- Hf₃CO₂ in Immm, #71: r2SCAN (remark: doubtful) lattice parameter c 10.15 Å, longest O–neighbour distance in the first coordination sphere 2.411 Å
- Ga₂S₃ in I4₁md, #109: PET-OMat-S (machine-learned potential) enthalpy of formation -0.67 eV per atom; vs lab value: Ga2S3 (Cc): formation enthalpy -516 kJ/mol (298 K, thermochemical tables)
- BaSrMgAs2 in Cmc21, at 1.5 GPa: r2SCAN longest Sr–neighbour distance in the first coordination sphere 3.328 Å, ΔV/V_0 -3.535 %
- Bi5SbWO12 in P1: PBEsol mean high-frequency relative permittivity 6.970, long-wavelength index of refraction (isotropic average) 2.640
- YMn₂Pb₂ in I4/mmm, #139: r2SCAN (remark: not the ground state) volume 24.2 Å³/atom
- Cu₂Al₃ in P3̄m1, #164: SCAN calculated band-gap energy 0.00 eV
- Ag5Pt in Pmmm: GAM enthalpy of formation 0.01 eV per atom
- CsAgS in P63/mmc: r2SCAN+D3(BJ) (remark: doubtful: it includes the strain energy of another functional's geometry) enthalpy of formation -0.82 eV per atom
- SrPt2SiAl in I-4m2: rev-vdW-DF2 enthalpy of formation -0.93 eV per atom
- SrGeSSe in P4/mmm, #123: TASK calculated band-gap energy 1.07 eV
- IrCuZnAl in I4̄m2, #119, in the unit cell of IrCuZnGa: r2SCAN DOS within ~0.2 eV of E_F 0.284 states/eV per atom, mean carrier speed at the Fermi energy 7.697 10⁵ m/s
- Na3As-type Li₃P: PBEsol+D3+SOC calculated band-gap energy 0.56 eV
- Na3VO4 in P-43m: PET-OMat-S (machine-learned potential) bulk modulus 48 GPa
- TaNO in C2/m, #12, -1.2% (100) biaxial strain: r2SCAN+SOC strain energy per atom 4.484 meV atom⁻¹, ⟨σ_∥⟩ (tension positive) -4.446 GPa
- Cd3ZnSe3Te in P3m1: HSE06 calculated lowest direct bandgap 1.441 eV
- β-Al₂TiO₅, +1% [001] uniaxial strain: PBEsol calculated lowest direct bandgap 3.322 eV
- Cd₂MgS₂Te in Imm2, #44: PET-OMAD-S (machine-learned potential) Voigt–Reuss–Hill shear modulus 14.67 GPa, E_Hill 40.08 GPa, Poisson's ratio (Hill) 0.366, longitudinal sound velocity v_l (polycrystalline) 3.927 km/s, transverse elastic wave velocity in the polycrystal 1.804 km/s, θ_D from elastic constants 201.5 K
- HfVGa in P4/nmm, #129: PBEsol (remark: doubtful) room-temperature resistivity 34.1 micro-ohm cm
- B2 AuMg in Pm3̄m, #221, +2.25% (001) biaxial strain: MACE-MPA-0 (machine-learned potential) lowest zone-centre optic mode frequency (negative when imaginary) 173.3 cm^-1
- La₂AgSi₃ in P6̄m2, #187: HSE06 (remark: doubtful: it includes the strain energy of another functional's geometry) enthalpy of formation -0.65 eV per atom
- PbCd₂ZnSe₄ in Pm, #6, -1.2% (001) biaxial strain: HSE06 lowest zone-centre optic mode frequency (negative when imaginary) 22.00 cm^-1
- Zr₂S₃Te in P3m1, #156, in the unit cell of Pt₂S₃Te: rVV10 calculated band-gap energy 0.00 eV
- GaAl₂N₃ in P3m1, #156, -1% [0001] uniaxial strain: HSE06+BSE refractive index at 589 nm including excitonic effects 2.289; vs lab value: GaAl2N3 (alloy, P63mc): refractive index 2.211 (film, along c, prism coupling at 632.8 nm)
- Zr₂SSeTe₂ in R3m, #160: HSE06 calculated lowest direct bandgap 1.254 eV, hole effective mass m_h* harmonically averaged over directions 0.582 mₑ